Calculated properties

## YMnC2 in Cmcm
DFT-r2SCAN results
relative change in magnetic moment per unit volumetric strain, (dM/M)/(dV/V): 0.99
bulk modulus: 169 GPa

## V₃As₂ in P4/m
DFT-r2SCAN results
relative change in magnetic moment per unit volumetric strain, (dM/M)/(dV/V): 2.71
bulk modulus: 105 GPa

## CuMnSnSe4 in Imma
DFT-r2SCAN results
relative change in magnetic moment per unit volumetric strain, (dM/M)/(dV/V): 0.53
bulk modulus: 67.2 GPa

## Ca₂La₃Bi₃ in P6₃/mcm
r²SCAN+rVV10 results
relative change in magnetic moment per unit volumetric strain, (dM/M)/(dV/V): 0.73
bulk modulus: 46.3 GPa

## MnRuIrGe in F4̄3m
DFT-r2SCAN results
relative change in magnetic moment per unit volumetric strain, (dM/M)/(dV/V): 0.43
bulk modulus: 238 GPa

## Mn₂Ni₉Pd in P4/mmm
DFT-r2SCAN results
relative change in magnetic moment per unit volumetric strain, (dM/M)/(dV/V): 0.47
bulk modulus: 194 GPa

## C₁₆H₁₂FeN₆S₄ in P2₁/c
r²SCAN+rVV10 results
relative change in magnetic moment per unit volumetric strain, (dM/M)/(dV/V): 0.37
bulk modulus: 13.1 GPa

## Ba2Mg3Ga2 in C2/m
DFT-r2SCAN results
relative change in magnetic moment per unit volumetric strain, (dM/M)/(dV/V): 0.38
bulk modulus: 29.4 GPa

## TiFeSi in Amm2
DFT-r2SCAN results
relative change in magnetic moment per unit volumetric strain, (dM/M)/(dV/V): 2.14
bulk modulus: 157 GPa

## ZrCrAl₅ in P4/mmm
DFT-r2SCAN results
relative change in magnetic moment per unit volumetric strain, (dM/M)/(dV/V): 1.44
bulk modulus: 96.7 GPa

## Sc₄FeAl₃ in P4/mmm
DFT-r2SCAN results
relative change in magnetic moment per unit volumetric strain, (dM/M)/(dV/V): 1.53
bulk modulus: 79.8 GPa

## Ca₂Ni₃Pt in R3̄m
DFT-r2SCAN results
relative change in magnetic moment per unit volumetric strain, (dM/M)/(dV/V): 5.91
bulk modulus: 111 GPa

## Ca₂Mg₃Rh in R3̄m
DFT-r2SCAN results
relative change in magnetic moment per unit volumetric strain, (dM/M)/(dV/V): 0.71
bulk modulus: 45.7 GPa

## La6ZnGa in I4/mmm
DFT-r2SCAN results
relative change in magnetic moment per unit volumetric strain, (dM/M)/(dV/V): 1.24
bulk modulus: 34.0 GPa

## ZrTa2Mn3 in P4/mmm
DFT-r2SCAN results
relative change in magnetic moment per unit volumetric strain, (dM/M)/(dV/V): 12.4
bulk modulus: 209 GPa

## TaMnFeAl in F4̄3m
DFT-r2SCAN results
relative change in magnetic moment per unit volumetric strain, (dM/M)/(dV/V): 1.05
bulk modulus: 149 GPa

## Sc₅Mg₂ in I4/mmm
DFT-r2SCAN results
relative change in magnetic moment per unit volumetric strain, (dM/M)/(dV/V): 0.19
bulk modulus: 51.0 GPa

## V₃Au₂ in I4/mmm
DFT-r2SCAN results
relative change in magnetic moment per unit volumetric strain, (dM/M)/(dV/V): 3.48
bulk modulus: 146 GPa

## alpha-MnAs in P6₃/mmc
DFT-r2SCAN results
relative change in magnetic moment per unit volumetric strain, (dM/M)/(dV/V): 0.78
bulk modulus: 68.2 GPa
observed: bulk modulus 28.8 GPa (single crystal, Reuss value from compliances measured by Dörfler and Bärner)

## Sc₆Mg₂O in Fm3̄m
DFT-r2SCAN results
relative change in magnetic moment per unit volumetric strain, (dM/M)/(dV/V): 2.06
bulk modulus: 65.3 GPa

## Ti₄ZnAlO₂ in P6̄m2
DFT-r2SCAN results
relative change in magnetic moment per unit volumetric strain, (dM/M)/(dV/V): 0.17
bulk modulus: 160 GPa

## HfNiRh₂ in P4/mmm
DFT-r2SCAN results
relative change in magnetic moment per unit volumetric strain, (dM/M)/(dV/V): 3.83
bulk modulus: 213 GPa

## Ti₂VAuC in P4/mmm
DFT-r2SCAN results
relative change in magnetic moment per unit volumetric strain, (dM/M)/(dV/V): 1.90
bulk modulus: 184 GPa

## V₁₀Ge₆N in P3̄1m
DFT-r2SCAN results
relative change in magnetic moment per unit volumetric strain, (dM/M)/(dV/V): 8.04
bulk modulus: 121 GPa